Computed values

crystal, symmetry, case, experiment, functional, remark, result
intermetallic RuAl3, P63/mmc, -, -, r²SCAN, -, lattice constant a 4.206 Å; lattice constant c 7.949 Å; density 4.965 g/cm³; mean distance to the nearest neighbour 2.521 Å; shortest distance from Ru to its first shell of neighbours 2.428 Å; longest distance from Ru to its first shell of neighbours 2.783 Å
Fe6BSi2, P-62m, -, -, SOGGA, -, volume 10.3 Å³ per atom
Ti2Ru2CoCuAl2, P-4m2, -, -, LDA, -, calculated band gap 0.00 eV
intermetallic NbMoAuAl5, Pmm2, -, -, BEEF-vdW, -, density of states within about 0.2 eV of the Fermi level 0.357 states/eV per atom
C4H10N4S2, P-1, 4 GPa, -, RS-DDH, -, calculated band gap 5.45 eV
intermetallic U2Ni3Al, P63/mmc, +0.8% [11-20] uniaxial strain, -, r²SCAN, doubtful, "energy relative to the unstrained cell 0.468 meV/atom; uniaxial stress, positive in tension 1.158 GPa"
intermetallic Nb5Ru, P4/mmm, "biaxial ε∥ = -2%, (001) plane", -, r²SCAN, -, strain normal to the (001) plane 1.887 %
ordered RbO4I0.5Br0.5, I-4m2, -, -, PBEsol, -, electron effective mass 0.70 electron masses
CsNa2PO4, I-42m, -, -, TASK, doubtful, hole mass (harmonic mean over directions) 1.776 m_e
barium tantalum niobium oxide (Ba4TaNbO9), P3c1, -, -, MACE-MPA-0 (machine-learned potential), -, formation energy -2.96 eV per atom
ordered Mg0.5Hg0.25Cd0.25Te, P3m1, -, -, WC, -, electron effective mass 0.07 electron masses
TiWMoCo5, Amm2, -, -, PBEsol, -, formation energy -0.09 eV per atom
cesium indium fluoride (Cs3InF4), R3m, -, -, SevenNet-l3i5 (machine-learned potential), -, bulk modulus 13 GPa
K2NaUCl6, Fm-3m, -, -, HSE06, -, calculated band gap 2.20 eV
tantalum telluride (TaTe2), Pa-3, -, "TaTe2 (C2/m): band gap 0 eV (metallic, no gap)", HSE06+D3(BJ), -, calculated band gap 0.00 eV
indium titanium tin oxide (In3TiSn2O6), C2/m, -, -, WC, doubtful: it includes the strain energy of another functional's geometry, formation energy -1.49 eV per atom